DFT results

## Pt3Zn2Si (space group R-3m)
HSE06 results
computed band gap: 0.00 eV

## Ni2H (space group P-3m1), neutral vacancy on the nickel sublattice, 27-atom cell, Ni-rich growth conditions
AM05 results
remark: doubtful: it includes the strain energy of another functional's geometry
formation energy: 1.56 eV

## β′-MoO3 (space group P21/c), Te substituting for Mo (site 1 of 2), 1 in 8
HSE06 results
remark: doubtful: the cell isn't fully relaxed
computed widest gap near the Fermi level: 2.945 eV
computed gap between filled and empty levels: 2.945 eV
measured: undoped MoO3 (orthorhombic alpha-MoO3, Pnma): band gap 3.2 eV

## Zn3V2O8 (space group Cmce), Ag substituting for Zn (site 2 of 2), 1 in 6
PBEsol results
substitution energy: 3.52 eV

## NbVSb4 (space group Cm), (010) surface, 7.2 Å film
HSE06 results
remark: doubtful: it includes the strain energy of another functional's geometry
surface energy: 1.32 J/m2

## Al4RhIr2Ti (11-20) (space group R-3m), film thickness 8.5 Å
HSE06 results
remark: not the ground state
work function: 4.66 eV

## stannite copper zinc tin selenide, selenium-site germanium, doped with 12.5% germanium
optPBE-vdW results
computed gap between filled and empty levels: 0.000 eV

## NiRuScSi2 (100) (space group I-4m2), film thickness 9.6 Å
optPBE-vdW results
density of states within about 0.2 eV of the Fermi level: 0.556 states/eV per atom